trigonal Hf₂VS₆ (P3̄m1, trigonal); PBE+D3(BJ); volume 20 Å³ per atom
cubic CrSi₂ (Fm3̄m, cubic); PW91; volume 15 Å³ per atom [measured: CrSi2 (P6422): volume 12.02 Å³/atom (diffraction)]
V3O2F4 (Pmn21); PBE; volume 12 Å³ per atom
monoclinic Ti₃IrSi₄ (Pm, monoclinic), uniaxially strained by -1% along [001]; LDA; volume 14 Å³ per atom
rhombohedral ordered HgS₀.₂Te₀.₈ (R3m, rhombohedral); Stillinger-Weber (force field); volume 32 Å³ per atom
NaCl-type CsCl; r2SCAN; volume 43 Å³ per atom [measured: volume 43.24 Å³/atom (diffraction)]
TlGaTe2 (I4/mcm); LDA; volume 29 Å³ per atom [measured: volume 30.48 Å³/atom (diffraction)]
hexagonal AlBN₂ (P6̄m2, hexagonal), 2 GPa; PBE+D3(BJ); volume 11 Å³ per atom
HfTiO4 (P-4m2), at 12 GPa; PBE; volume 10 Å³ per atom
orthorhombic Ba₂BiNbO₆ (Amm2, orthorhombic); r2SCAN; volume 17 Å³ per atom
cubic HfRh₃ (Pm3̄m, cubic), 15 GPa; rSCAN; volume 14 Å³ per atom [measured: HfRh3 (Pm-3m) at ambient pressure: volume 14.96 Å³/atom (diffraction)]
tetragonal CoNiSi₄ (P4/mmm, tetragonal), -1% equibiaxial strain in (001); PET-MAD-S 1.6 (machine-learned potential); volume 13 Å³ per atom